Calculated properties

| compound | symmetry | system | observed | method | remark | result |
|---|---|---|---|---|---|---|
| Ir2CuMg | Cmm2 | - | - | DFT (PBEsol) | doubtful: it relaxed to a cell whose proportions differ from the given one's by over 8% | N(E) within ~0.4 eV of EF 0.735 states/eV per atom; highest Γ-point phonon frequency of the simulation cell 340.4 cm^-1 |
| FeMn2Pt2Ni4 | Immm | - | - | PBEsol+SOC | not the ground state | N(E) within ~0.4 eV of EF 1.368 states/eV per atom; largest atomic spin magnetic moment 2.879 μB; maximum absolute site-resolved orbital moment m_orb 0.067 μB |
| 4Hb-tantalum disulfide | - | - | - | rVV10 | - | N(E) within ~0.4 eV of EF 0.545 states/eV per atom |
| SrCaPt3Cu | R3m | - | - | DFT-LDA | - | N(E) within ~0.4 eV of EF 0.474 states/eV per atom |
| LuIn | P4/mmm | - | - | DFT (r2SCAN) | - | N(E) within ~0.4 eV of EF 0.652 states/eV per atom; highest Γ-point phonon frequency of the simulation cell 149.0 cm^-1 |
| TiTa2W | Immm | - | - | hybrid DFT (HSE06) | - | N(E) within ~0.4 eV of EF 0.867 states/eV per atom |
| perovskite YRuO3 | - | (010) plane strained biaxially by +2.4% | unstrained YRuO3 (Pnma): ordered moment 0.33 μB (for Ru, 1.7 K, neutron powder diffraction) | MS-PBEl | - | N(E) within ~0.4 eV of EF 0.408 states/eV per atom; spin polarisation in the vicinity of the Fermi level -51.97 %; largest atomic spin magnetic moment 0.766 μB |
| Pd3Co2CuIn6 | R-3 | - | - | DFT (PBEsol) | - | N(E) within ~0.4 eV of EF 0.611 states/eV per atom; isotropic shear modulus μ (Hill approximation) 20.16 GPa; VRH Young's modulus 56.88 GPa; elastic tensor component C11 112.7 GPa; elastic tensor component C12 102.1 GPa; elastic tensor component C13 92.54 GPa |
| strontium superoxide | C2/c | - | - | DFT-LDA | - | N(E) within ~0.4 eV of EF 0.888 states/eV per atom |
| Ti2NbAl9 | P-3m1 | - | - | BEEF-vdW | - | N(E) within ~0.4 eV of EF 0.570 states/eV per atom; isotropic shear modulus μ (Hill approximation) 70.76 GPa; VRH Young's modulus 176.0 GPa; highest Γ-point phonon frequency of the simulation cell 349.9 cm^-1; energy relative to the composition-weighted average of TiAl3 and NbAl3 in their Pm-3m forms 0.059 meV per atom; Voigt-Reuss-Hill Poisson ratio ν_VRH 0.244 |
| Nb4Pt | I4/m | - | - | DFT (r2SCAN) | - | N(E) within ~0.4 eV of EF 0.823 states/eV per atom; highest Γ-point phonon frequency of the simulation cell 254.2 cm^-1 |
| GdCoGe3 | Fmm2 | - | - | v2-sregTM | - | N(E) within ~0.4 eV of EF 0.368 states/eV per atom; spin polarisation in the vicinity of the Fermi level -12.63 %; largest atomic spin magnetic moment 6.784 μB |